DFT results

Formula & Symmetry & System & lab value & Functional & Result \\
\hline
hexagonal Mn3Sn & - & - & a = 5.674, c = 4.537 Å (Ni3Sn (D0_19) type, Sn-saturated at 475-635 C, X-ray diffraction) & r²SCAN & lattice constant a 5.774 Å; lattice constant c 4.602 Å \\
BInP2 & R3m, #160 & - & - & PBE & lattice constant a 3.684 Å; lattice constant c 18.94 Å; density 4.197 g/cm³; mean distance to the nearest neighbour 2.137 Å; shortest distance between two atoms 1.942 Å \\
In2PSb & R3m & Pb substituting for In (next to 3 P and 1 Sb), 1 in 14 & - & PBE & lattice constant a 4.481 Å; lattice constant c 21.92 Å; mean distance from the doped site to its 4 nearest neighbours 2.893 Å; change in volume per atom 1.556 % \\
ordered Hf0.5Ti0.5O2 & P2_1/m, #11 & - & - & PBEsol & lattice constant a 6.176 Å; lattice constant b 3.849 Å; lattice constant c 9.273 Å; β of the conventional cell 91.36 ° \\
Co4Fe3Ni5 & Pm, #6 & Au(Ni) (site 5 of 5), Au doping level: 20% & - & PBEsol & lattice constant a 5.036 Å; lattice constant b 3.532 Å; lattice constant c 7.914 Å; mean distance from the doped site to its 12 nearest neighbours 2.566 Å; change in volume per atom 5.706 % \\
BiRb3 & P6_3/mmc, #194 & - & a = 6.42, c = 11.46 Å (Na3As type); BiRb3 (cubic): density = 4.27 g/cm³ (X-ray density) & PBE & lattice constant a 6.537 Å; lattice constant c 11.59 Å; density 3.605 g/cm³; mean distance to the nearest neighbour 3.801 Å; shortest distance between two atoms 3.774 Å \\
ordered Mg0.2Zn0.8O & R3m, #160 & Mn(Zn) (site 4 of 4), 1 in every 12 substituted & - & PBE & lattice constant a 3.277 Å; lattice constant c 40.05 Å; mean distance from the doped site to its 4 nearest neighbours 2.041 Å; change in volume per atom 0.533 % \\
As3Ga2In4P3 & P3m1, #156 & Se(P) (site 1 of 3), Se doping level: 16.7% & - & PBEsol & lattice constant a 4.175 Å; lattice constant c 20.30 Å; mean distance from the doped site to its 4 nearest neighbours 2.580 Å; change in volume per atom 2.293 % \\
CsLi3S2 & P-3m1 & - & - & PBE & lattice constant a 5.931 Å; lattice constant c 6.696 Å; density 1.773 g/cm³; mean distance to the nearest neighbour 2.522 Å; mean distance from Li to its 2 nearest neighbours 2.244 Å \\
FeB-type SiTi & Pnma, #62 & - & a = 6.55, b = 3.64, c = 4.99 Å (published cell of synthetic SiTi, on the paper's own axes), density = 4.34 g/cm³ (orthorhombic, printed as specific gravity) & PBE & lattice constant a 6.535 Å; lattice constant b 3.647 Å; lattice constant c 5.006 Å; density 4.229 g/cm³; mean distance to the nearest neighbour 2.487 Å; shortest distance between two atoms 2.406 Å \\
CdGe2Li2Sn & R3m, #160 & - & - & PBEsol & lattice constant a 4.451 Å; lattice constant c 21.80 Å \\
KNaSe & Pnma, #62 & Cd(Na), Cd doping level: 25% & - & PBE & lattice constant a 8.138 Å; lattice constant b 4.967 Å; lattice constant c 8.743 Å; mean distance from the doped site to its 4 nearest neighbours 2.970 Å; change in volume per atom 2.208 % \\